Computed values

Sc2InAl3N6 in P31m, trigonal; LAK; computed bandgap 3.46 eV
MgGeO3 ilmenite; r2SCAN meta-GGA; computed bandgap 4.99 eV; vs experiment: MgGeO3 (Pbca): optical gap 5.68 eV (polycrystal, 295 K, diffuse reflectance)
RuNiAl2 in P4/mmm, (110) surface, 4.2 Å film; vdW-DF-cx; computed bandgap 0.00 eV
NaTaO3 in R3c, rhombohedral; PBE0@PBE; computed bandgap 5.31 eV; vs experiment: NaTaO3 (phase not stated): band gap 4.0 eV (powder, NiO-loaded photocatalyst)
MgCdTeS in Cm, monoclinic; HSE06@PBE; computed bandgap 2.18 eV
K in Im-3m, cubic; DFT-LDA; computed bandgap 0.00 eV; vs experiment: band gap 0 eV (bcc, a metal, no gap)
ZrGeO4 in I41/a, (001) surface, 10.5 Å film; DFT (PBEsol); computed bandgap 3.80 eV
scheelite SrWO4(001) slab in I4_1/a, tetragonal, slab thickness = 11.8 Å; HSE06@PBE; computed bandgap 6.25 eV